DFT results

Boltzmann equation in r2SCAN+U predicts that LiNiNbO4 in P4322 (remark: without scattering by spins) has a lattice thermal conductivity anisotropy κ_max/κ_min at room temperature (r2SCAN+U, BTE) of 1.05, a r2SCAN+U BTE phonon thermal conductivity κph in the direction of poorest heat conduction at room temperature of 4.84 W/mK and an average lattice thermal conductivity at room temperature (r2SCAN+U) of 4.90 W/mK.

r²SCAN predicts that the (001) surface plane of Fe3Pd13 in Amm2 has a surface energy σ of 1.76 J m-2.

r²SCAN gives Y2Ir3Al in R-3m a volume of 17.8 Å³ per atom.

r²SCAN predicts that DyTh3Pd12 in P4/mmm has a reflectivity difference ΔR between polarisations at λ = 633 nm of 0 points, a mean imaginary relative permittivity ε″ due to interband transitions in the 800–2500 nm range of 5.1, a mean absorption cross section per unit volume of a small sphere in water at wavelengths from 700 to 1350 nm of 2.0 μm² per μm³ and a mean absorption cross section per unit volume of a small sphere in water at wavelengths from 400 to 700 nm of 7.6 μm² per μm³.

HSE06 gives Ba2SrTi2O7 in I4/mmm (remark: without LO-TO splitting) a highest optical phonon frequency at Γ of 704 cm^-1.

r²SCAN gives Ti2VIn in P4/mmm a density ρ of 6.24 g/cm3, an E_compound − E_competing phases of -21 meV per atom, a cohesive energy of the solid of 4.30 eV/atom and an electronic density of states at the Fermi level N(EF) of 0.67 per eV per atom.

r2SCAN+rVV10 gives the (10-10) surface plane of Bi3OTe3 in P63/m a surface energy σ of 0.41 J m-2.

r²SCAN predicts that SrRh2O4 in Pnma has a total magnetic moment per atom of 0.00 Bohr magnetons per atom.

r2SCAN, from the optical spectrum predicts that Cr5Se8 in C2/m has an intraband plasma frequency of 1.76 eV.

r²SCAN gives AgZnGaS3 in C2221 a density ρ of 4.51 g/cm3, an E_compound − E_competing phases of 15 meV per atom and a cohesive energy of the solid of 3.41 eV/atom.

r2SCAN+rVV10 gives ZnGaSnSb3 in Imm2 a bulk modulus B0 of 51 GPa.

HSE06 gives SrAlO(BO3) in Cccm a calculated smallest valence-to-conduction band separation at the same k-point of 6.29 eV and a calculated electronic band gap Eg with SOC included of 6.29 eV.

r2SCAN+rVV10 predicts that Be2Si2As3P in C2 has a total magnetic moment per atom of 0.00 Bohr magnetons per atom.

isotropic Eliashberg theory in r2SCAN gives Pd3B in Pnma an isotropic Eliashberg Tc (r2SCAN) of 0.0 K.

r2SCANh gives Mg4TeSe2S in Pmn21 (remark: without LO-TO splitting) a highest optical phonon frequency at Γ of 338 cm^-1.

r²SCAN predicts that the (100) surface plane of Na5Gd4Si4O16F in I-4 has an ionization potential (IP) of 5.05 eV.

r²SCAN gives CaGa2S4 in Cccm a shear modulus of 26 GPa and a Young's modulus of 66 GPa.

r²SCAN gives ScHf5N5 in C2/m a plasma energy ħω_p (r2SCAN) of 4.12 eV, a 300 K resistivity of 8-nm-wide square nanowires calculated with the r²SCAN functional of 48.7 μΩ·cm, a phonon-limited resistivity at 77 K from the Ziman formula (r2SCAN) of 4.10 μΩ·cm, a Drude relaxation time at room temperature (r2SCAN) of 8.3 fs, a phonon-limited (1/ρ)(dρ/dT) at room temperature of 0.426 % per K and a ratio of the largest to the smallest principal resistivity calculated with r2SCAN of 1.33.

r2SCAN+rVV10 gives Mg2PbSiAs4 in I-4 a density ρ of 4.68 g/cm3, an E_compound − E_competing phases of 73 meV per atom and a cohesive energy of the solid of 3.29 eV/atom.

r²SCAN gives Sc3CO2 in Immm an enthalpy of formation of -2.56 eV/atom.

linear response in r2SCAN predicts that C40 TiSi2 in P6222 has a λep of 0.34.

PBEsol predicts that α2-trititanium aluminide has a density ρ of 4.39 g/cm3, an E_compound − E_competing phases of -45 meV per atom and an electronic density of states at the Fermi level N(EF) of 0.58 per eV per atom. In experiments on it, the density is 4.2 g/cm³.

HSE06 predicts that tetragonal rutile tin dioxide (temperature: 300) has a lattice part of the thermal conductivity parallel to c at room temperature (Boltzmann transport theory, HSE06 hybrid DFT) of 61.22 W/mK. As measured, it has a thermal conductivity of 98 W/(m K) (along c, 300 K).

r2SCAN+rVV10 gives ordered Pd2Sb0.5As0.5 in Cmc21 a total magnetic moment per atom of 0.00 Bohr magnetons per atom.

HSE06 predicts that LiCa3OsO6 in R-3c has a calculated smallest valence-to-conduction band separation at the same k-point of 2.71 eV.

r²SCAN predicts that Hf2AuSb3 in P-4m2 has a total magnetic moment per atom of 0.00 Bohr magnetons per atom.

HSE06 gives SrCu2O2 in I41/amd a calculated smallest valence-to-conduction band separation at the same k-point of 3.19 eV and a calculated electronic band gap Eg with SOC included of 3.14 eV. As measured, it has a band gap of 3.3 eV and a band gap of 3.3 eV (298 K).

r2SCAN+rVV10 predicts that Ge2SiS6 in C2/c has an enthalpy of formation of -0.47 eV/atom.

HSE06 with spin-orbit coupling predicts that K2ZrGe2O7 in C2/c has an Eg,dir − Eg (HSE06+SOC) of 0.03 eV and a decrease in the HSE06 bandgap on including SOC of 0.00 eV.

r²SCAN gives Zn3Se2S in Cc a lattice thermal conductivity along the a axis at room temperature from the Boltzmann transport equation with r2SCAN of 15.48 W/mK, a phonon thermal conductivity along b at room temperature from r²SCAN Boltzmann transport calculations of 13.82 W/mK, a κL along c at room temperature (r2SCAN-BTE) of 15.19 W/mK, a thermal-conductivity-weighted median phonon mean free path at room temperature from r2SCAN BTE calculations of 224.9 nm, an average LTC at room temperature excluding isotope scattering, from r2SCAN Boltzmann transport calculations of 15.26 W/mK and a Γ_4ph/Γ_total of heat-carrying phonons at room temperature (r2SCAN, BTE) of 12.9 %.

Boltzmann equation in r2SCAN+U predicts that YCr(BO3)2 in R-3 has a wave-like tunneling fraction of the lattice thermal conductivity at room temperature from the Boltzmann transport equation with r2SCAN+U of 2.52 % and a r2SCAN+U BTE mode-averaged phonon linewidth normalized by frequency at room temperature of 1.16 %.

HSE06 predicts that Sm2Te3 (samarium(III) telluride) in Pnma (remark: 4f levels left out) has a calculated smallest valence-to-conduction band separation at the same k-point of 0.45 eV. Experimentally, Sm2Te3 (Pnma) has a band gap of 0.7 eV.